First-principles data

Compound	Symmetry	System	measured	Theory	Remark	Result
monoclinic ZrTiSe2Te2	P2/m	-	-	rVV10	-	electronic DOS in a window of about ±0.2 eV centered on the Fermi energy 0.316 states/eV per atom; GH 19.69 GPa; Young's modulus (Voigt–Reuss–Hill average) 49.21 GPa; VRH Poisson's ratio 0.250
rhombohedral WAl5	R32	+2.4% strain applied along the [1-100] axis	-	r2SCAN meta-GGA	without LO-TO splitting	highest optical phonon frequency at Γ 415 1/cm
orthorhombic HfGe3O8	Cmmm	-	-	vdW-DF	doubtful: it includes the strain energy of another functional's geometry	E_f -2.0 eV atom⁻¹
tetragonal yttrium vanadate	P4/nbm	-	YVO4 (I41/amd): thermal conductivity = 7 W/(m K) (single crystal, along a, undoped, approximate literature average), thermal conductivity = 8.9 W/(m K) (in the basal plane, 295 K, quasi-one-dimensional flash method), thermal conductivity = 9.5 W/(m K) (single crystal, along c, undoped, approximate literature average)	DFT (PBEsol)	-	frequency of the lowest Γ-point optical mode (negative values denote imaginary frequencies) 134.3 1/cm; lattice thermal conductivity (κxx + κyy + κzz)/3 at 300 K 5.248 W/m-K; κL perpendicular to c at 300 K 5.132 W/m-K; c-axis lattice thermal conductivity at 300 K 5.480 W/m-K; average κL at 300 K (isotopically pure) 5.251 W/m-K
tetragonal Ti3Zn2Al	P4/mmm	-	-	HSE06 hybrid DFT	-	E_f -0.3 eV atom⁻¹
rhombohedral LaPtNiAl	R3m	-	-	DFT-LDA	-	E_f -0.8 eV atom⁻¹
3R-niobium(IV) selenide	R3m	+1% biaxial (0001) strain at constant perpendicular cell length	-	GFN1-xTB (tight binding)	doubtful: it relaxed to a cell whose proportions differ from the given one's by over 8%	electronic DOS in a window of about ±0.2 eV centered on the Fermi energy 1.538 states/eV per atom; mean magnitude of the group velocity on the Fermi surface 1.141 10⁵ m/s; elastic strain energy 1.688 meV atom⁻¹; mean in-plane stress σ∥ (positive = tensile) 1.202 GPa
tetragonal HfAg2Au	I4/mmm	-	-	HSEsol	-	frequency of the lowest Γ-point optical mode (negative values denote imaginary frequencies) 103.7 1/cm
rhombohedral nitrate of potash	R3m	ε_biax = -0.5% in the (10-10) plane	-	DFT (PBEsol)	-	frequency of the lowest Γ-point optical mode (negative values denote imaginary frequencies) 96.49 1/cm
cubic ScGaF6	Fm-3m	-	-	r2SCAN meta-GGA	doubtful	harmonic average of the effective mass of holes over crystal directions 3.066 m_e
TaMo8	I4/mmm	+0.75% shear strain between [001] and [100]	-	MACE-MPA-0 (machine-learned potential)	without LO-TO splitting	highest optical phonon frequency at Γ 258 1/cm
Ba2LaTaO6	C2/m	-3% biaxial strain in the (001) plane	-	r2SCAN meta-GGA	-	a-axis lattice constant 10.22 Å; lattice parameter b 5.912 Å; lattice parameter c 6.228 Å; density 7.298 g/cm³; average nearest-neighbor distance ⟨dNN⟩ 2.175 Å; minimum first-shell distance around O 1.989 Å
hexagonal TiNbAl	P6_3/mmc	shear strain of +3.6% between the [11-20] and [1-100] directions	-	HSE06 hybrid DFT	-	calculated E_gap 0.0 eV
orthorhombic Cs2TeI3Cl3	Fmm2	-	-	DFT-LDA	-	calculated E_gap 1.6 eV
trigonal TiHf2S4Se2	P-3m1	-	-	HSE06 hybrid DFT	doubtful	CBM effective mass 1.05 m_e
rhombohedral ordered Cs1.5Li1.5Sb	R-3m	-	-	r2SCAN meta-GGA	without LO-TO splitting	highest optical phonon frequency at Γ 450 1/cm
rhombohedral ordered Mg0.75Cd0.25Se	R-3m	-	-	MACE-MPA-0 (machine-learned potential)	-	V/N 22 Å3/atom
rhombohedral MgAcSiBr	R-3m	-	-	r2SCAN+D3(BJ)	without LO-TO splitting	highest optical phonon frequency at Γ 329 1/cm
rhombohedral Mg2CdZn2Se5	R3m	+1.5% biaxial (0001) strain at constant perpendicular cell length	-	DFT (PBEsol)	-	elastic strain energy 4.202 meV atom⁻¹; mean in-plane stress σ∥ (positive = tensile) 1.744 GPa
cubic TiNi3	Pm-3m	cell parameters taken from TiRh3	-	r2SCAN meta-GGA	without LO-TO splitting	highest optical phonon frequency at Γ 154 1/cm
rhombohedral MgAl2TiO6	R3	-1.2% strain applied along the [0001] axis	-	r2SCAN meta-GGA	without LO-TO splitting	highest optical phonon frequency at Γ 735 1/cm
zincite (zinc monoxide)	-	+2.4% biaxial (10-10) strain at constant perpendicular cell length	unstrained ZnO (wurtzite, P63mc): band gap = 3.37 eV	DFT (PBEsol)	-	calculated lowest direct bandgap 0.593 eV
orthorhombic indium(II) selenide	Pnnm	-	InSe (rhombohedral, R3m): smallest direct gap = 1.35 eV	HSEsol	-	calculated lowest direct bandgap 1.661 eV
Ge2Sn5Si	Cmm2	+3% biaxial strain in the (001) plane	-	r2SCAN meta-GGA	-	a-axis lattice constant 4.518 Å; lattice parameter b 11.45 Å; lattice parameter c 10.09 Å; density 4.881 g/cm³; average nearest-neighbor distance ⟨dNN⟩ 2.648 Å; minimum first-shell distance around Si 2.657 Å
orthorhombic RuCu	Pmma	-	-	r2SCAN+rVV10	-	E_f 0.3 eV atom⁻¹
cubic rhenium(VI) oxide	-	+1% strain applied along the [111] axis	unstrained ReO3 (Pm-3m): resistivity = 10 μΩ cm (300 K)	r2SCAN meta-GGA	-	ρ(300 K) 6 μΩ·cm
AgAuCaGeTe4	I-4	-	-	PET-MAD-S 1.6 (machine-learned potential)	-	E_f -0.4 eV atom⁻¹
tetragonal Na2TlPSe4	I-42m	-	-	GW (G0W0 from r2SCAN)	-	calculated E_gap 3.3 eV
tetragonal iron hemiboride	I4/mcm	-	-	r2SCAN meta-GGA	-	frequency of the lowest Γ-point optical mode (negative values denote imaginary frequencies) -145.3 1/cm
cubic NaAg3TiS4	P-43m	-	-	r2SCAN meta-GGA	-	frequency of the lowest Γ-point optical mode (negative values denote imaginary frequencies) 34.45 1/cm; mean electronic dielectric constant ε∞ 5.011; static refractive index n(0) averaged over directions 2.239; Δn (ne − no) 0.000
tetragonal Rb5AuI4	I4/mmm	ε_biax = +1% in the (001) plane	-	optPBE-vdW	-	V/N 51 Å3/atom
Ba2ZnPb	Fm-3m	-	-	PBEsol+D3(BJ)	-	GH 21.29 GPa; Young's modulus (Voigt–Reuss–Hill average) 53.62 GPa; stiffness matrix element C11 54.09 GPa; stiffness matrix element C12 28.68 GPa; stiffness matrix element C44 30.08 GPa; VRH Poisson's ratio 0.260